Calculated properties

delafossite CuGaO2 [R-3m] / DD-r2SCANH with spin-orbit coupling / theoretical VBM–CBM gap: 2.9 eV [experimental value: band gap = 2.55 eV (powder, optical absorption)]
CaAgIn4 [Cmcm] / DFT-r2SCAN / total magnetic moment per atom: 0.0 μ_B/atom
scandium chromite [Pnma], (121) surface plane / r2SCAN+U / H adsorption energy at an anion site: -0.70 eV
Ni1 Sn2 Zr6 [P$\bar{6}$2m] / DFT-r2SCAN / K$_{0}$: 117 GPa
I7 W3 [C2/c], (11$\bar{1}$) surface plane / DFT-r2SCAN (remark: may be polar) / surface energy γ: 0.1 J m⁻²
Mo1 S8 Ta3 [R3m] / r2SCAN+rVV10 / formation energy per atom: -1.1 eV atom⁻¹
Hf6 N1 Zr3 [P6$_{3}$/mcm], (11$\bar{2}$2) surface plane / DFT-r2SCAN / surface energy γ: 2.0 J m⁻²
mullite-type Bi$_{2}$Al$_{4}$O$_{9}$ / an optimally tuned hybrid with spin-orbit coupling / theoretical VBM–CBM gap: 4.9 eV
Cl2 Gd1 I1 [P2$_{1}$/m] / DFT-r2SCAN / formation energy per atom: -2.3 eV atom⁻¹
ZrTa11Si24 [C2], (20-1) surface / DFT-r2SCAN / surface energy γ: 2.2 J m⁻²
Cu1 Ni3 O6 [R3] / DFT-r2SCAN / total magnetic moment per atom: 0.1 μ_B/atom
Na2 Se3 Sn1 [P2$_{1}$/c], (100) surface plane / r2SCAN+rVV10 / ionization potential: 4.9 eV